Na2SeS (P63mc), -1.6% biaxial strain in the (10-10) plane / vdW-DF2 / calculated minimum vertical band gap: 0.938 eV
TiFe2Si (Fm-3m), on the lattice of TiFe2Ge / AM05 / calculated minimum vertical band gap: 0.312 eV [expt.: TiFe2Si (full Heusler L2_1, Fm-3m): band gap 0.4 eV (film, 300 K, optical absorption)]
ordered In0.25Al0.75P (Amm2, #38), fixed GaAl3P4 cell / HSE / calculated minimum vertical band gap: 2.069 eV / hole eff. mass (directional harmonic avg.): 0.332 m_e
GeN (Pnnm) / HSE03 / calculated minimum vertical band gap: 1.654 eV